{"formula": "δ-SnAu", "case": "(10-10) surface plane, 11.5 Å film", "xc": "GGA-PBE", "nearest-neighbor distance averaged over all atoms [Å]": 2.840, "z_max − z_min of the slab's atomic positions [Å]": 9.718, "separation of the closest pair of atoms [Å]": 2.816}
{"formula": "MoSnS4", "sg": "P-6m2", "xc": "PBE+D3(BJ)", "stiffness matrix element C11 [GPa]": 184.4, "stiffness matrix element C12 [GPa]": 57.74, "stiffness matrix element C13 [GPa]": 9.43, "stiffness matrix element C33 [GPa]": 51.01, "stiffness matrix element C44 [GPa]": -4.76}
{"formula": "4H-SiC", "sg": "P63mc", "case": "(10-10) surface plane, 10.7 Å film, hydrogen-capped", "xc": "HSE06@PBE", "calculated direct gap Eg,dir [eV]": 3.568, "measured": "bulk SiC (3C, F-43m): smallest direct gap = 6.0 eV (298 K)"}
{"formula": "HfCoSi", "sg": "F-43m", "case": "(110) surface, 4.1 Å film", "xc": "GGA-PBE", "nearest-neighbor distance averaged over all atoms [Å]": 2.301, "z_max − z_min of the slab's atomic positions [Å]": 2.254, "separation of the closest pair of atoms [Å]": 2.279}
{"formula": "HfO2", "case": "(100) thin film, about 8 Å thick, with Se for the outermost O", "xc": "GGA-PBE", "calculated electronic band gap [eV]": 0.86}
{"formula": "Zn2HgMg2Te5", "sg": "R3m", "xc": "PET-OMat-S (machine-learned potential)", "G_Hill [GPa]": 15.03, "VRH Young's modulus [GPa]": 39.65, "stiffness matrix element C11 [GPa]": 59.19, "stiffness matrix element C12 [GPa]": 25.84, "stiffness matrix element C13 [GPa]": 22.61, "stiffness matrix element C33 [GPa]": 68.09}
{"formula": "FeCo", "case": "(110) thin film, about 8 Å thick, with Pt for the outermost Fe", "xc": "LDA", "density of states N(E) averaged over approximately EF ± 0.2 eV [states/eV per atom]": 1.184, "spin polarisation of the electronic states near the Fermi level [%]": -68.78, "largest single-site spin moment (m_max) [μB]": 2.674}
{"formula": "InSe", "case": "Ge substituting for In in a sheet, 1 in 24", "xc": "r²SCAN", "unit-cell edge length a [Å]": 4.037, "height difference Δz between the highest and lowest atoms [Å]": 5.339, "average distance from the impurity site to the 4 nearest atoms [Å]": 2.609, "ΔA_atom/A_atom [%]": 0.071}
{"formula": "Ni2CoFe3", "sg": "Pmmm", "case": "(110) surface plane, 8.2 Å film", "xc": "GGA-PBE", "nearest-neighbor distance averaged over all atoms [Å]": 2.470, "z_max − z_min of the slab's atomic positions [Å]": 6.176, "separation of the closest pair of atoms [Å]": 2.455}
{"formula": "Zn3S2Se", "sg": "Cc", "case": "(010) surface plane, 11.4 Å film", "xc": "LDA", "γ_surf [J/m2]": 0.59}
{"formula": "GaAlSb2", "sg": "Cm", "xc": "GGA-PBEsol", "remark": "doubtful", "mean carrier speed at the Fermi energy [10⁵ m/s]": 9.482}
{"formula": "Cd3F2Br4", "sg": "I4/mmm", "case": "(100) surface, 11.9 Å film", "xc": "GGA-PBEsol", "γ_surf [J/m2]": 0.14}
{"formula": "BN", "sg": "P-6m2", "case": "ultrathin sheet, 1 layer", "xc": "rVV10", "electron affinity (EA) [eV]": 1.33, "measured": "BN (cubic, F-43m): electron affinity = -0.3 eV"}
{"formula": "Sn4Se5S3", "sg": "Cm", "case": "sheet, 2 layers", "xc": "LDA", "remark": "doubtful", "electron affinity (EA) [eV]": 5.52}
{"formula": "Si4CGe3", "sg": "R3m", "case": "In dopant on a Si site (In_Si) (next to 4 Ge), 6.25% In", "xc": "GFN1-xTB (tight binding)", "density of states N(E) averaged over approximately EF ± 0.4 eV [states/eV per atom]": 0.208}
{"formula": "AlLiS2", "sg": "R3m", "case": "(11-20) surface plane, 9.5 Å film", "xc": "GGA-PBE", "γ_surf [J/m2]": 0.31}
{"formula": "Ge7Si", "sg": "R3", "case": "B dopant on a Si site (B_Si), 1 in 4", "xc": "GGA-PBE", "remark": "doubtful: it includes the strain energy of another functional's geometry", "substitution energy E_sub [eV]": 0.72}
{"formula": "VTaS5", "sg": "Pmm2", "case": "ultrathin sheet, 2 layers", "xc": "r²SCAN+D3(BJ)", "remark": "doubtful", "WF [eV]": 5.94}
{"formula": "Sc2Ge2S5", "sg": "P-3m1", "case": "ultrathin sheet, 2 layers", "xc": "LDA", "electron affinity (EA) [eV]": 5.14}
{"formula": "SnBa2As2", "sg": "Cmc21", "xc": "GGA-PBEsol", "Debye characteristic temperature from elastic data [K]": 190.6}
{"formula": "zinc-blende GaP", "sg": "F-43m", "case": "(110) surface, 5.8 Å film", "xc": "GGA-PBEsol", "E_vac − E_VBM [eV]": 5.38, "measured": "ionisation energy = 6.01 eV ((110) face)"}
{"formula": "Ta2S5", "sg": "Pmmn", "case": "(010) surface plane, 15.0 Å film", "xc": "GGA-PBEsol", "WF [eV]": 5.37}
{"formula": "YNaS2", "sg": "R-3m", "case": "neutral Na interstitial (Na_i), 28-atom cell, from the pure elements", "xc": "GGA-PBE", "remark": "doubtful: it includes the strain energy of another functional's geometry", "formation energy E_f [eV]": 1.56}
{"formula": "IrAg3", "sg": "Pm-3m", "xc": "GGA-PBEsol", "density of states N(E) averaged over approximately EF ± 0.4 eV [states/eV per atom]": 0.791}
{"formula": "Al5PAs3Sb", "sg": "Imm2", "case": "(010) surface plane, 6.1 Å film", "xc": "MACE-MPA-0 (machine-learned potential)", "remark": "doubtful: the cell's symmetry or starting geometry may have kept it from a lower structure", "γ_surf [J/m2]": 0.61}
{"formula": "Al2GaAs3", "sg": "P3m1", "case": "neutral vacant As site (Va_As) (next to 3 Al and 1 Ga), 24-atom cell", "xc": "PBEsol+D3", "remark": "doubtful: the moment doesn't fit the electron count, so bands are partly filled on this k-mesh", "net spin magnetization integrated over the cell [μB]": 0.822, "largest single-site spin moment (m_max) [μB]": 0.143}
{"formula": "Al4CuRu", "sg": "P4/mmm", "case": "neutral vacant Al site (Va_Al), 24-atom cell", "xc": "r²SCAN", "density of states N(E) averaged over approximately EF ± 0.4 eV [states/eV per atom]": 0.340}
{"formula": "Cu2CaO2", "sg": "I41/amd", "xc": "GGA-PBE", "cell volume per atom [Å³/atom]": 13.6}
{"formula": "Ga3InAl2Sb6", "sg": "Cm", "xc": "PET-MAD-S 1.6+D3(BJ) (machine-learned potential)", "cell volume per atom [Å³/atom]": 29.6}
{"formula": "B2 KCl", "sg": "Pm-3m", "case": "(110) surface, 10.6 Å film", "xc": "LDA", "remark": "doubtful: it includes the strain energy of another functional's geometry", "γ_surf [J/m2]": 0.29, "measured": "KCl (Fm-3m): surface energy = 0.11 J/m² (298 K)"}
{"formula": "GeSi2C2Sn", "sg": "Cm", "xc": "GGA-PBE", "remark": "doubtful: it includes the strain energy of another functional's geometry", "formation energy from the elements [eV/atom]": 0.43}
{"formula": "epsilon-GaTe", "case": "ultrathin sheet, 2 layers", "xc": "GGA-PBE", "electron affinity (EA) [eV]": 3.95}